First-principles data

Formula & Symmetry & Case & Theory & Calculated smallest direct gap [eV] & measured \\
\hline
AlBN$_2$ & P3m1 & - & HSE06@PBE & 6.515 & - \\
Cu2AlGaS4 & I-4 & -3% biaxial strain in the (001) plane & DFT-PBE & 1.244 & - \\
zincblende GaN & - & - & GW (G0W0@PBE) & 2.738 & band gap = 3.27 eV (zincblende, direct) \\
Cs2TiCl3Br3 & R3m & at 4.5 GPa & hybrid DFT (HSE06) & 2.595 & - \\
ilmenite NaBiO3 & R-3 & at 3 GPa & HSE06@PBE & 2.657 & - \\
Na$_2$O & Pn$\bar{3}$m & - & DFT-PBE & 0.668 & - \\
4H diamond (C) & P6$_3$/mmc & uniaxial [0001] strain of +1.6% & DFT-PBEsol & 5.001 & unstrained C (Fd-3m): smallest direct gap = 7.3 eV (ultraviolet reflectance with Kramers-Kronig analysis) \\
Hf$_2$SnSiO$_8$ & I$\bar{4}$m2 & under biaxial strain of +3% in the (001) plane, other dimensions fixed & HSE06@PBE & 4.784 & - \\